1. La$_{12}$CoAuIn$_4$ (space group P$\bar{6}$2m): optPBE-vdW average volume per atom 31.8 Å3/atom
2. HfTi2PtSe8 (space group P2/m): rev-vdW-DF2 average volume per atom 22.4 Å3/atom
3. Ti3Se (space group Cmcm): PBEsol average volume per atom 15.8 Å3/atom
4. HgZn4S2Se3 (space group R3m), -1.6% biaxial strain in the (10-10) plane: Stillinger-Weber (force field) average volume per atom 22.2 Å3/atom
5. TiSSe (space group I2$_1$2$_1$2$_1$): PET-OMAD-S (machine-learned potential) average volume per atom 25.7 Å3/atom
6. Mn3Si (space group Pm-3n), at 8 GPa: HISS (remark: doubtful) average volume per atom 14.6 Å3/atom; vs lab value: Mn3Si (Fm-3m) at ambient pressure: volume 11.71 Å³/atom (diffraction)
7. SrO (strontium monoxide) (space group P6$_3$/mmc), under biaxial strain of -2% in the (11$\bar{2}$0) plane: r²SCAN average volume per atom 16.6 Å3/atom; vs lab value: unstrained SrO (Fm-3m): volume 14.99 Å³/atom (diffraction)
8. SnGe$_2$C$_3$Si$_2$ (space group P1), under biaxial strain of -2.4% in the (001) plane: N12 average volume per atom 13.5 Å3/atom
9. TiMo$_7$ (space group Cmmm), under biaxial strain of -1% in the (100) plane: EAM (force field) average volume per atom 15.6 Å3/atom
10. Zn2SeS (space group P-4m2): LAK average volume per atom 22.0 Å3/atom
11. MgAl$_2$GeO$_6$ (space group R$\bar{3}$): MACE-MPA-0 (machine-learned potential) average volume per atom 10.3 Å3/atom
12. Ti$_3$TaNb$_2$GeSi$_2$ (space group Imm2): r²SCAN average volume per atom 16.0 Å3/atom
13. LiLu$_2$NbO$_6$ (space group P2$_1$/c), under biaxial strain of +0.8% in the (010) plane: SevenNet-l3i5 (machine-learned potential) average volume per atom 12.2 Å3/atom
14. cubic perovskite SrVO$_3$: r2SCAN+rVV10 average volume per atom 11.1 Å3/atom; vs lab value: volume 11.33 Å³/atom (diffraction)
15. ZnTe (space group P6422), -2.4% biaxial strain in the (11-20) plane: r²SCAN average volume per atom 25.1 Å3/atom; vs lab value: unstrained ZnTe (F-43m): volume 28.22 Å³/atom (diffraction)
16. CsCl-type burnt lime, at a pressure of 4 GPa: rigid-ion Morse (force field) average volume per atom 11.6 Å3/atom; vs lab value: CaO (Fm-3m) at ambient pressure: volume 13.92 Å³/atom (298 K, diffraction)
17. C$_{10}$H$_6$Cl$_2$N$_2$S$_2$ (space group P$\bar{1}$), at a pressure of 1 GPa: HSE06+D3 average volume per atom 12.0 Å3/atom; vs lab value: C10H6Cl2N2S2 (P-1) at ambient pressure: volume 12.72 Å³/atom (153 K, diffraction)
18. V3Mo2 (space group R-3m), +1.5% uniaxial strain along [11-20]: PET-OMat-S (machine-learned potential) average volume per atom 14.4 Å3/atom
19. Ba$_3$Lu$_2$O$_6$ (space group I4/mmm): r²SCAN average volume per atom 18.1 Å3/atom
20. NaIn$_3$ (space group Pm$\bar{3}$m): PBEsol average volume per atom 24.6 Å3/atom
21. C2Cl16Si6 (space group P-1): rVV10 average volume per atom 24.1 Å3/atom
22. AgNCO (space group P21/m): rev-vdW-DF2 average volume per atom 14.9 Å3/atom; vs lab value: volume 14.89 Å³/atom (diffraction)
23. TiPdNi4 (space group F-43m), -1.2% uniaxial strain along [001]: PET-OMat-S (machine-learned potential) average volume per atom 12.2 Å3/atom
24. vacancy-ordered double perovskite rubidium hexabromotellurate(IV) (space group Fm$\bar{3}$m): SCAN average volume per atom 35.1 Å3/atom
25. BaLi4GeSi2 (space group P4/mmm): r²SCAN average volume per atom 22.1 Å3/atom
26. VNiSi (space group Pnma), +1.2% uniaxial strain along [001]: r²SCAN average volume per atom 12.0 Å3/atom
27. In$_5$GaN$_3$Sb$_3$ (space group P3m1): r²SCAN average volume per atom 21.6 Å3/atom
28. FeCo$_2$Ni (space group I$\bar{4}$m2), under biaxial strain of +0.8% in the (001) plane: r²SCAN average volume per atom 11.0 Å3/atom
29. MnPd4 (space group P-1), -0.5% uniaxial strain along [010]: PBEsol average volume per atom 14.3 Å3/atom
30. MnAl$_5$ (space group P$\bar{6}$2m): PBEsol average volume per atom 14.1 Å3/atom
31. TaW$_3$Cu$_2$ (space group Cmmm), -1.5% axial strain in the [010] direction: HSE06 average volume per atom 14.9 Å3/atom
32. B5N3As2 (space group Cm), +2% biaxial strain in the (001) plane: PBEsol average volume per atom 8.9 Å3/atom